First-principles data

crystal	space group	system	functional	remark	result	expt.
CuAuGa2Se4 (copper gold gallium selenide)	I-4, #82	lattice fixed to that of CuAgGa2Se4	B3LYP	-	calculated band gap 1.10 eV	-
nickel monosilicide (NiSi)	Pmmn, #59	-	MS2	doubtful: it includes the strain energy of another functional's geometry	energy of formation -0.32 eV per atom	NiSi (Pnma): formation enthalpy -89.9 kJ/mol (298 K)
SnZnTe2	-	sheet	GLLB-SC	-	hole mass (harmonic mean over directions) 0.203 m_e	-
molybdenum diselenide (MoSe2)	-	two-dimensional crystal	hybrid DFT (HSE06)	-	ionization potential 5.71 eV	-
rock salt chromium nitride	-	-	AM05	not the ground state	mean Fermi velocity 2.185 10⁵ m/s; spin polarisation near the Fermi level 66.74 %; largest spin moment on one atom 2.065 μB	ordered moment 2.4 μB (for Cr, in the orthorhombic phase below the Néel point, by neutron diffraction)
YInGaN3 (yttrium indium gallium nitride)	C2/m, #12	-	HSE06@PBE	-	calculated band gap 1.54 eV	-
RbK2VO4 (rubidium potassium vanadium oxide)	P-1, #2	-	PBE+U	-	energy of formation -2.30 eV per atom	-
Li2TaNbS6 (lithium tantalum niobium sulfide)	R3, #146	-	GW (G0W0@PBEsol)	-	calculated band gap 1.46 eV	-